DFT results

With DFT-r2SCAN, we obtain for the FeO4SmSr (1 0 1) surface [#107] (remark: may be polar) a γ_surf of 1.1 J/m^2. Calculations on the Cu2Nd4O7 (3 1 0) surface [#12] with r2SCAN+U yield a γ_surf of 0.9 J/m^2. With DFT-r2SCAN, we obtain for AlPRb [#12] a total magnetic moment per atom of 0.0 Bohr magnetons per atom. With DFT-HSE06, we obtain for Ce6O12W [#148] a calculated energy gap of 1.1 eV. Calculations on Ba3CrN3 [P63/m] with r2SCAN, quasi-harmonic to first order yield a mean linear thermal expansion coefficient at 300 K from r2SCAN of 11.8 10⁻⁶/K, a linear thermal expansivity α averaged from 300 K to 1000 K using the r2SCAN meta-GGA of 11.99 10⁻⁶/K, an average Grüneisen parameter at 300 K (r2SCAN) of 0.65 and a r2SCAN thermal pressure coefficient at 300 K of 0.97 MPa/K. Experiment gives O2Zr (Fm-3m) a volume of 10.99 Å³/atom (diffraction). With r2SCAN+rVV10, we obtain for fluorite O2Zr a volume of 11 Å³/atom. Calculations on OSc2Se2 [#62] with DFT-r2SCAN yield a heat of formation of -2.5 eV atom⁻¹. Calculations on zinc-blende BePo [F-43m] with DFT-r2SCAN (remark: without LO-TO splitting) yield an ω_max(Γ) of 424 cm-1. In experiments on BaHfN2 (P4/nmm), the band gap is 2.17 eV (polycrystal, optical absorption edge). With DFT-HSE06, we obtain for BaHfN2 [#129] a calculated energy gap of 2.3 eV. Calculations on SrMn5Br12 [C2/m] with r2SCAN+U+rVV10 yield a heat of formation of -1.4 eV atom⁻¹. With Boltzmann equation in the hybrid HSE06, we obtain for AgGe3Te4 [#6] a proportion of lattice thermal conductivity due to interband phonon tunnelling at 300 K (Boltzmann transport, HSE06) of 28.55 % and a HSE06 average phonon linewidth-to-frequency ratio at 300 K of 5.4 %. With r2SCAN, from the Fermi surface, we obtain for MgIn5S8 [F-43m] a ⟨ω_p⟩ of 2.81 eV.